Task: estimate the DFT (PBEsol) result for CaZn2N2 (space group P-3m1).
Answer: cell volume per atom 12.1 Å^3/atom

Task: estimate the PET-OMAD-S (machine-learned potential) result for Ti3InGe (space group Pm-3m).
Answer: cell volume per atom 20.4 Å^3/atom

As measured, RbLaO2 (R-3m) has a volume of 19.82 Å³/atom (diffraction).
Task: estimate the DFT (PBEsol) result for RbLaO2 (space group R-3m).
Answer: cell volume per atom 19.3 Å^3/atom

Task: estimate the PET-OMAD-S (machine-learned potential) result for TaTi2B6 (space group R-3m).
Answer: cell volume per atom 8.6 Å^3/atom

Experiment gives Sn (I41/amd) a volume of 27.06 Å³/atom (298 K, diffraction).
Task: estimate the GFN1-xTB (tight binding) result for β-Sn (space group I41/amd).
Answer: cell volume per atom 22.3 Å^3/atom

Task: estimate the PET-OMAD-S (machine-learned potential) result for CuAu-I ordered In0.5Ga0.5As (space group P-4m2).
Answer: cell volume per atom 25.4 Å^3/atom

Q: What does DFT (PBEsol) give for zinc-blende BeSe (space group F-43m)?
A: The cell volume per atom is 16.8 Å^3/atom.

Task: estimate the TPSS result for ordered Ga0.5Al0.5P (space group R3m).
Answer: cell volume per atom 20.7 Å^3/atom

Task: estimate the DFT (LDA) result for NiAgRu2 (space group P4/mmm).
Answer: cell volume per atom 13.1 Å^3/atom

Task: estimate the SCAN result for ordered Ge0.25Si0.75 (space group P3m1) (-0.5% uniaxial strain parallel to [0001]).
Answer: cell volume per atom 20.6 Å^3/atom

Q: What does MACE-MPA-0 (machine-learned potential) give for Ti2InN (space group P63/mmc)?
A: The cell volume per atom is 14.6 Å^3/atom.

Experimentally, Pb (Fm-3m) has a volume of 30.32 Å³/atom (diffraction).
Task: estimate the PET-OMAD-S (machine-learned potential) result for Pb (space group Fm-3m).
Answer: cell volume per atom 30.1 Å^3/atom

When AuIn2 (Fm-3m) is measured, the volume is 22.91 Å³/atom (diffraction).
Q: What does DFT (PBE) give for AuIn2 (space group Fm-3m)?
A: The cell volume per atom is 24.9 Å^3/atom.

Measurements on unstrained PdCu (Pm-3m) find a volume of 13.34 Å³/atom (diffraction).
Task: estimate the DFT (PBEsol) result for B2 PdCu (under biaxial strain of +2.4% in the (001) plane).
Answer: cell volume per atom 13.1 Å^3/atom

Q: What does EAM (force field) give for Co3NiAl4 (space group Im-3m)?
A: The cell volume per atom is 11.3 Å^3/atom.

Q: What does DFT (r2SCAN) give for Ti2AlN (space group P63/mmc)?
A: The cell volume per atom is 13.1 Å^3/atom.

Measurements on GaN (P63mc) at ambient pressure find a volume of 11.52 Å³/atom (diffraction).
Q: What does GFN1-xTB (tight binding) give for wurtzite GaN (space group P63mc) (at 3 GPa)?
A: The cell volume per atom is 12.6 Å^3/atom.

In the lab, SrO (Fm-3m) at ambient pressure shows a volume of 17.01 Å³/atom (diffraction).
Task: estimate the DFT (LDA) result for B1 SrO (at 12 GPa).
Answer: cell volume per atom 14.8 Å^3/atom

Task: estimate the DFT (PBEsol) result for HfCo2Si2 (space group I4/mmm).
Answer: cell volume per atom 13.0 Å^3/atom

Task: estimate the DFT (PBEsol) result for Mg4Ag4Sb3As (space group P-43m).
Answer: cell volume per atom 21.9 Å^3/atom

Task: estimate the DFT (LDA) result for KTlO2 (space group R-3m).
Answer: cell volume per atom 14.9 Å^3/atom

In experiments on NbSiAs (P4/nmm) at ambient pressure, the volume is 16.04 Å³/atom (diffraction).
Q: What does DFT (PBE) give for NbSiAs (space group P4/nmm) (at 2 GPa)?
A: The cell volume per atom is 16.1 Å^3/atom.

Task: estimate the DFT (PBE) result for ZnHgTe2 (space group P-4m2).
Answer: cell volume per atom 33.0 Å^3/atom

Q: What does DFT (PBEsol) give for HfSnO4 (space group I41/amd)?
A: The cell volume per atom is 12.9 Å^3/atom.

Q: What does DFT (r2SCAN) give for InAl2PAs2 (space group I-4m2)?
A: The cell volume per atom is 23.7 Å^3/atom.

In experiments on YGa2 (P6/mmm) at ambient pressure, the volume is 21.10 Å³/atom (diffraction).
Q: What does PET-OMat-S (machine-learned potential) give for YGa2 (space group P6/mmm) (at 4 GPa)?
A: The cell volume per atom is 19.9 Å^3/atom.

Measurements on La (Fm-3m) find a volume of 37.03 Å³/atom (diffraction).
Q: What does PET-OMAD-S (machine-learned potential) give for fcc La (space group Fm-3m)?
A: The cell volume per atom is 33.8 Å^3/atom.

Q: What does DFT (r2SCAN) give for YScIn2N4 (space group P4mm)?
A: The cell volume per atom is 12.9 Å^3/atom.

Experiment gives Ti (P63/mmc) a volume of 17.66 Å³/atom (diffraction).
Q: What does PET-OMAD-S (machine-learned potential) give for hcp Ti?
A: The cell volume per atom is 16.7 Å^3/atom.

In experiments on Ag (Fm-3m) at ambient pressure, the volume is 17.06 Å³/atom (diffraction).
Q: What does DFT (PBEsol) give for fcc Ag (at 4.5 GPa)?
A: The cell volume per atom is 16.1 Å^3/atom.

Experiment gives TaC (Fm-3m) a volume of 11.04 Å³/atom (diffraction).
Task: estimate the DFT (r2SCAN) result for rock salt TaC (space group Fm-3m).
Answer: cell volume per atom 11.1 Å^3/atom

As measured, PbSb2O6 (P-31m) has a volume of 14.49 Å³/atom (diffraction).
Q: What does DFT (LDA) give for rosiaite (PbSb2O6)?
A: The cell volume per atom is 14.1 Å^3/atom.